TM run on Ti5Cu (Cmmm) (remark: doubtful: it includes the strain energy of another functional's geometry) finished: heat of formation = 0.05 eV/atom
rMS-RPBEl run on NaScAs2O7 (C2), neutral As vacancy, 33-atom cell finished: net spin magnetic moment per cell = 1 Bohr magnetons, largest atomic spin magnetic moment = 0.447 Bohr magnetons
DFT-PBEsol run on Sc5BiSe4(100) slab (Immm, No. 71), 7.8 Å thick finished: specific surface energy = 0.90 J/m2
DFT-r2SCAN run on Na2HfI6 (R-3, No. 148) (remark: doubtful: it includes the strain energy of another functional's geometry) finished: heat of formation = -1.41 eV/atom
DFT-r2SCAN run on LaRu4Cu3O12 (Im-3), S substituting for O, 1 in 24 finished: electronic DOS in a window of about ±0.4 eV centered on the Fermi energy = 0.731 states/eV per atom
BEEF-vdW run on CsCuF3 (I4/mcm, No. 140) (remark: doubtful: it includes the strain energy of another functional's geometry) finished: heat of formation = -2.15 eV/atom
DFT-r2SCAN run on MnAlSi(001) slab (P4/nmm, No. 129), 5.7 Å thick (remark: doubtful) finished: magnetic moment per atom = 1.22 μB/atom
rVV10 run on Mo3S5Te (Cm, No. 8) finished: bulk modulus B0 = 51 GPa
DFT (LDA) run on beta-WB (Cmcm) finished: electronic DOS in a window of about ±0.2 eV centered on the Fermi energy = 0.400 states/eV per atom, average Fermi velocity = 6.544 10⁵ m/s
DFT-PBEsol run on Mg4YPt2(001) slab (P4_2/mnm, No. 136), 8.9 Å thick (remark: doubtful) finished: electronic DOS in a window of about ±0.2 eV centered on the Fermi energy = 0.541 states/eV per atom
DFT-HSE06 run on SrWO4 (C2/c, No. 15), Pb at the Sr position, 1 of 4 replaced finished: substitution energy E_sub = 4.80 eV
BEEF-vdW run on YZr3N4 (Pm-3m), Hf substituting for Zr, 1 in 12 finished: electronic DOS in a window of about ±0.4 eV centered on the Fermi energy = 0.303 states/eV per atom
DFT-r2SCAN run on Mg2PdSn2(001) slab (I4_1/amd, No. 141), 19.6 Å thick finished: nearest-neighbor distance averaged over all atoms = 2.748 Å, z_max − z_min of the slab's atomic positions = 17.92 Å, min. internuclear distance = 2.684 Å
DFT-r2SCAN run on Ni3AuC (Pm-3m, No. 221) finished: electronic DOS in a window of about ±0.4 eV centered on the Fermi energy = 0.840 states/eV per atom, spin polarization around the Fermi energy = -16.34 %, largest atomic spin magnetic moment = 0.280 Bohr magnetons
TASK run on β-Ag2CdI4(101) slab (I-42m, No. 121), 22.7 Å thick finished: IP = 6.37 eV
r2SCAN+rVV10 run on SrCaCr2O8(100) slab (I-4m2, No. 119), 3.7 Å thick finished: specific surface energy = 0.47 J/m2
HSE06+D3(BJ) run on AsS (C2/m, No. 12) finished: atomic volume = 22.5 Å³/atom; vs experiment: AsS (P21/c): volume 24.97 Å³/atom (293 K, diffraction)
DFT-PBEsol run on Mn8Si (I4/mmm, No. 139), neutral Mn vacancy (next to 11 Mn and 1 Si), 27-atom simulation cell (remark: doubtful) finished: electronic DOS in a window of about ±0.4 eV centered on the Fermi energy = 1.236 states/eV per atom, spin polarization around the Fermi energy = -0.17 %, net spin magnetic moment per cell = 0.866 Bohr magnetons, largest atomic spin magnetic moment = 1.056 Bohr magnetons
PET-OMat-S (machine-learned potential) run on Y2SnC (P63/mmc) finished: bulk modulus B0 = 73 GPa
SOGGA run on LuLi3Ag2 (C2/m) (remark: doubtful: the cell and its end members may not have kept one structure) finished: mixing enthalpy with respect to C2/m LuAg5 and C2/m LuLi5 = -75.85 meV/atom
DFT-r2SCAN run on In2MnTeO8 (Cmmm) finished: magnetic moment per atom = 0.25 μB/atom
HISS run on In2S3 (Pbam, No. 55) finished: calculated minimum direct energy gap = 2.528 eV, hole conductivity effective mass (directional harmonic mean) = 0.693 m0; vs experiment: In2S3 (β, I41/amd): smallest direct gap 2.03 eV (300 K, optical)
r2SCAN+rVV10 run on Sr2FeNbO6(010) slab (P2_1/c, No. 14), 5.6 Å thick (remark: not the ground state) finished: specific surface energy = 1.25 J/m2
DFT-r2SCAN run on Rb2CdSn (Cmcm, No. 63) finished: heat of formation = -0.28 eV/atom
LAK run on PbHfO3(010) slab (P2_1/m, No. 11), 5.1 Å thick finished: IP = 5.79 eV
DFT-HSE06 run on Ti6Ge2Si (P31m, No. 157), neutral Ge vacancy, 54-atom simulation cell finished: electronic DOS in a window of about ±0.4 eV centered on the Fermi energy = 0.484 states/eV per atom
DFT-r2SCAN run on CsK2Au2(100) slab (Cmc2_1, No. 36), 10.3 Å thick finished: nearest-neighbor distance averaged over all atoms = 3.156 Å, z_max − z_min of the slab's atomic positions = 8.562 Å, min. internuclear distance = 2.835 Å
HISS run on Mg4La2PtAg (Amm2, No. 38) finished: calculated VBM–CBM gap = 0.00 eV
DFT-r2SCAN run on Pd3Zn2O8(110) slab (C2/m, No. 12), 10.0 Å thick finished: specific surface energy = 1.39 J/m2
DFT-PBEsol run on MnFe2Al (I4/mmm, No. 139), Si at the Al position, 1 of 8 replaced (remark: doubtful: the moment doesn't fit the electron count, so bands are partly filled on this k-mesh) finished: net spin magnetic moment per cell = 0.504 Bohr magnetons, largest atomic spin magnetic moment = 2.270 Bohr magnetons
DFT-PBEsol run on PbSe(10-10) slab (P6_3/mmc, No. 194), 10.9 Å thick finished: specific surface energy = 0.34 J/m2
DFT-r2SCAN run on Au4InSn2(010) slab (Pbam, No. 55), 5.2 Å thick finished: nearest-neighbor distance averaged over all atoms = 2.644 Å, z_max − z_min of the slab's atomic positions = 4.125 Å, min. internuclear distance = 2.629 Å